DFT results

ordered AlP$_{0.5}$As$_{0.375}$Sb$_{0.125}$ in P3m1 / r2SCAN-L / cell volume per atom 22.2 Å^3/atom
orthorhombic perovskite InO$_3$Y, at 3 GPa / HISS+SOC / calculated band-gap energy 5.48 eV; vs experiment: InO3Y (P63cm) at ambient pressure: band gap 3.8 eV (powder, diffuse reflectance edge)
AgBaLi$_2$Zn in I4mm / r2SCAN+D3(BJ)+SOC / formation energy from the elements -0.11 eV atom⁻¹
1T-HfS$_2$ in P$\bar{3}$m1 / rVV10 / lowest optical phonon frequency at Γ (imaginary shown as negative) 137.2 cm⁻¹ / directionally averaged lattice thermal conductivity κ$_L$ at 300 K 10.62 W/(m K) / κ$_L$ (⊥ c, 300 K) 14.40 W/(m K) / average lattice thermal conductivity of the isotopically pure crystal at 300 K 10.68 W/(m K)
Gd3ScC in Pm-3m / r2SCAN / magnetic moment per atom 4.81 μ_B/atom
Al$_6$O$_{12}$W in R$\bar{3}$ / vdW-DF-cx (remark: doubtful) / hole effective mass m$_h$* harmonically averaged over directions 0.987 m_0
AsAu$_3$KNa$_2$Sb in R3m / LDA / lowest optical phonon frequency at Γ (imaginary shown as negative) 42.61 cm⁻¹
MgSn2P2 in Cmc21 / MACE-MPA-0 (machine-learned potential) (remark: without LO-TO splitting) / highest optical phonon frequency at Γ 303 cm⁻¹
SrZn2F6 in P-31m, -2% uniaxial strain along [1-100] / MN15-L / calculated E$_g$^dir 4.793 eV
Hf$_2$Te$_6$Ti in C2/m / rVV10 / cell volume per atom 30.3 Å^3/atom
Cu$_2$O$_2$ScSe$_2$Y in P4mm / PBEsol (remark: doubtful) / static dielectric constant 26.5
K$_3$LuNb$_2$O$_8$ in P$\bar{3}$m1 / r2SCAN+D3(BJ)-ATM / CBM effective mass 1.06 m_0
B$_2$BaIr$_2$ in Fddd / LDA / formation energy from the elements -0.52 eV atom⁻¹
CuHfRh$_2$ in P4/mmm / PBEsol / K$_0$ 215 GPa
Pb$_2$SnTe$_4$Zn in P2/m / HSE06 / cell volume per atom 31.0 Å^3/atom
CdSb2 in I4122, +1.5% biaxial strain in the (110) plane / r2SCAN / a 8.747 angstrom / lattice constant c 5.150 angstrom / calculated density 6.002 g/cc / nearest-neighbor distance averaged over all atoms 2.871 angstrom / distance from cadmium to the closest atom in its first coordination shell 2.936 angstrom / distance from Cd to its farthest first-shell neighbor 2.953 angstrom
CrCuO$_2$ in Cmcm, at 3 GPa / HSE06 / calculated band-gap energy 3.25 eV; vs experiment: CrCuO2 (R-3m) at ambient pressure: band gap 3.2 eV
AlCo$_3$ in Fm$\bar{3}$m / HSE06 / cell volume per atom 11.9 Å^3/atom
GeHgSr$_2$ in Fm$\bar{3}$m / r2SCAN / formation energy from the elements -0.65 eV atom⁻¹
In$_2$LaS$_6$Y in Pmn2$_1$ / HSE06 (remark: doubtful: it includes the strain energy of another functional's geometry) / mixing enthalpy with respect to Pnma YInS$_3$ and Pnma LaInS$_3$ 2.488 meV/atom
Cl$_6$HgPb in R$\bar{3}$ / r2SCAN (remark: doubtful: two programs disagree under PBEsol) / hole effective mass m$_h$* harmonically averaged over directions 1.972 m_0
Mg3PBrI2 in Pm / r2SCAN / lowest optical phonon frequency at Γ (imaginary shown as negative) 32.23 cm⁻¹ / average electronic part of the relative permittivity 3.825 / zero-frequency electronic refractive index (directional average) 1.956
Ga$_3$NPSb in P3m1, at 4 GPa / HSE06 / density of states N(E) averaged over approximately E$_F$ ± 0.2 eV 0.078 states/eV per atom
Li$_2$Pb$_2$S$_3$ in C2/m / r2SCAN / calculated band-gap energy 1.07 eV